DFT results

According to LDA, NiCo$_3$Fe$_2$ in P3m1 (+1.5% (11-20) biaxial strain) has a net spin moment of 1.76 μB per atom. At the PBEsol level, Pt$_2$CoFe in I-4m2 shows a net spin moment of 1.36 μB per atom. According to PBE, YNiSi3 in Cmmm has a net spin moment of 0.00 μB per atom. According to LDA, Ir$_2$Co in P-3m1 has a net spin moment of 0.44 μB per atom. According to r2SCAN+D3(BJ), H12CuSiN2O6 in P-1, triclinic has a net spin moment of 0.05 μB per atom. According to PBEsol, Al$_2$BiTiO$_6$ in P4/mmm has a net spin moment of 0.10 μB per atom. According to PBE+U, MnLaSO$_6$ in C2/c has a net spin moment of 0.44 μB per atom. At the PBE+U level, Ca2HfCrO6 in Pm shows a net spin moment of 0.20 μB per atom. At the PBE level, AlCuRbN$_2$ in P-4m2 shows a net spin moment of 0.13 μB per atom. At the PBE0 level, wurtzite MnSe (remark: not the ground state) shows a net spin moment of 2.50 μB per atom. According to r2SCAN+rVV10, Al$_2$IrTi in I4/mmm has a net spin moment of 0.34 μB per atom. At the PBE+U level, NiCoSiO$_4$ in P2$_1$/c shows a net spin moment of 0.00 μB per atom. According to PBE, ordered W$_{0.5}$Mo$_{0.5}$Zn$_6$ in R-3m has a net spin moment of 0.02 μB per atom. According to AM05, Mn$_2$PI in R-3m (remark: not the ground state) has a net spin moment of 1.30 μB per atom. According to PBE, VNbO$_4$ in I4$_1$md (ε_[001] = -3%, uniaxial) has a net spin moment of 0.33 μB per atom. According to PBE, CrVCoC$_2$ in Pnnm has a net spin moment of 0.00 μB per atom. At the revPBE level, MnWO4 in Cmmm, no. 65 shows a net spin moment of 0.73 μB per atom. At the revPBE level, Mn2NiAuAs2 in R3m shows a net spin moment of 1.50 μB per atom. According to r2SCAN, LiSbMn2O6 in P4mm has a net spin moment of 0.60 μB per atom. According to WC, AgCo$_2$ in P4/mmm has a net spin moment of 1.23 μB per atom. At the PBE level, CuFe7C2 in P4/mmm (-0.5% biaxial strain in the (001) plane) shows a net spin moment of 1.33 μB per atom. At the LDA (VWN) level, FeNiB in Ima2 (+1.2% biaxial strain in the (001) plane) shows a net spin moment of 0.64 μB per atom. According to PBEsol, Mn3Fe9Co4 in Pmmm (-1.5% uniaxial strain along [001]) has a net spin moment of 2.05 μB per atom. At the WC level, PdCo$_6$ in P-3m1 (+1.5% (0001) biaxial strain) shows a net spin moment of 1.46 μB per atom. At the PBE+U level, Ba2NiSbO6 in Fm-3m shows a net spin moment of 0.30 μB per atom. At the r2SCAN level, Cu2Ga2HfSnO8 in Imm2 (on the lattice of Cu2In2HfSnO8) shows a net spin moment of 0.03 μB per atom. According to revPBE, Co3PdPt2 in P3m1 (on the lattice of Co3PdNi2) has a net spin moment of 1.02 μB per atom. At the PBE+U level, Cu$_5$Eu$_2$Si$_8$ in P-3m1 shows a net spin moment of 0.95 μB per atom. According to revTPSS, CeOCl in P4/nmm has a net spin moment of 0.33 μB per atom. At the PBEsol level, Co$_2$Mn$_2$ZrCa in Imm2 (+2% (001) biaxial strain) shows a net spin moment of 0.87 μB per atom. At the PBE level, Ni$_2$Pt$_3$Co$_5$ in P2/m shows a net spin moment of 1.12 μB per atom. At the LDA level, tetrataenite (FeNi) (-2.4% (001) biaxial strain) shows a net spin moment of 1.45 μB per atom. In the lab, unstrained FeNi (alloy, Fm-3m) shows a saturation moment per atom of 1.64 μB (magnetic induction).